Calculated properties

r2SCANh run on eta-carbide-type Ti4Ni2O finished: cell volume per atom = 13 Å³/atom [lab value: volume = 12.98 Å³/atom (diffraction)]
vdW-DF-cx run on alpha-iron tetraphosphide (space group P21/c) finished: cell volume per atom = 14 Å³/atom [lab value: FeP4 (C2221): volume = 14.13 Å³/atom (diffraction)]
HSE06 run on rock-salt indium monotelluride finished: cell volume per atom = 30 Å³/atom [lab value: volume = 29.22 Å³/atom (diffraction)]
LDA run on barium titanium germanate (Ba2TiGe2O8) (space group Cmm2) finished: cell volume per atom = 15 Å³/atom [lab value: volume = 15.61 Å³/atom (diffraction)]
SCAN run on Th3P4-type La3Se4 finished: cell volume per atom = 27 Å³/atom [lab value: volume = 26.56 Å³/atom (diffraction)]
BEEF-vdW run on clinopyroxene LiCrGe2O6 (space group P21/c) finished: cell volume per atom = 11 Å³/atom [lab value: volume = 10.79 Å³/atom (295 K, diffraction)]
PBE+D3 run on silicon pyrophosphate (SiP2O7) (space group Pa-3) finished: cell volume per atom = 11 Å³/atom [lab value: SiP2O7 (P21/c): volume = 10.88 Å³/atom (diffraction)]
revTPSS run on calcite-type manganese(II) carbonate finished: cell volume per atom = 10 Å³/atom [lab value: volume = 10.29 Å³/atom (295 K, diffraction)]
rev-vdW-DF2 run on livingstonite HgSb4S8 finished: cell volume per atom = 24 Å³/atom [lab value: volume = 24.06 Å³/atom (diffraction)]
vdW-DF-cx run on spinel cadmium ferrite (space group Fd-3m) finished: cell volume per atom = 12 Å³/atom
HSE06 run on cobalt triantimonide (CoSb3) (space group Im-3) finished: cell volume per atom = 23 Å³/atom [lab value: volume = 23.05 Å³/atom (diffraction)]
BEEF-vdW run on Nb3Br8 (space group R-3m) finished: cell volume per atom = 28 Å³/atom [lab value: volume = 25.64 Å³/atom (diffraction)]
PBE+D3 run on FeSi-type osmium monosilicide (space group P213) finished: cell volume per atom = 13 Å³/atom [lab value: volume = 13.22 Å³/atom (diffraction)]
revPBE run on dibismuth trimolybdenum dodecaoxide (Bi2Mo3O12) (space group P21/c) finished: cell volume per atom = 23 Å³/atom [lab value: volume = 13.99 Å³/atom (diffraction)]
PBEsol run on GdPd3 (space group Pm-3m) finished: cell volume per atom = 17 Å³/atom [lab value: volume = 16.98 Å³/atom (diffraction)]
MS2 run on alpha-NiS (space group P63/mmc) finished: cell volume per atom = 14 Å³/atom [lab value: volume = 13.71 Å³/atom (300 K, diffraction)]